DFT results

LaY2 (P-6m2) | PBEsol | unit-cell parameter a 3.610 Å | unit-cell parameter c 17.22 Å | ρ_calc 5.412 g/cm³ | avg. NN distance rNN 3.523 Å | shortest interatomic distance 3.470 Å
PbSnSTe (R3m), Ag_Pb defect, 1 in 7 | PBEsol | unit-cell parameter a 4.279 Å | unit-cell parameter c 20.90 Å | mean dopant-site bond length (CN = 6) 2.957 Å | atomic volume change ΔΩ/Ω0 -2.748 %
CdInAlO4 (R3m), Pb_Al defect, 1 in 4 | PBE | unit-cell parameter a 3.435 Å | unit-cell parameter c 27.60 Å | mean dopant-site bond length (CN = 5) 2.232 Å | atomic volume change ΔΩ/Ω0 5.702 %
Hf6NbN7 (R-3m) | PBE | unit-cell parameter a 3.198 Å | unit-cell parameter c 54.71 Å
Lu2CoGa8 (P4/mmm) | PBE | unit-cell parameter a 4.201 Å | unit-cell parameter c 10.98 Å; vs experimental value: a = 4.181, c = 10.903 Å (tetragonal Ho2CoGa8 type, powder XRD)
Al2TaNbN4O2 (P1) | PBE | unit-cell parameter a 5.451 Å | b lattice parameter 5.833 Å | unit-cell parameter c 5.841 Å
CsOs2O6 (I41/amd), N substituting for O, 1 in 24 | r2SCAN | unit-cell parameter a 7.178 Å | unit-cell parameter c 10.15 Å | mean dopant-site bond length (CN = 2) 1.779 Å | atomic volume change ΔΩ/Ω0 -0.027 %
barium aluminum tantalate (Ba2AlTaO6) (P4/mmm), Zn_Al defect, 1 in 4 | PBE | unit-cell parameter a 4.037 Å | unit-cell parameter c 8.261 Å | mean dopant-site bond length (CN = 6) 2.196 Å | atomic volume change ΔΩ/Ω0 2.369 %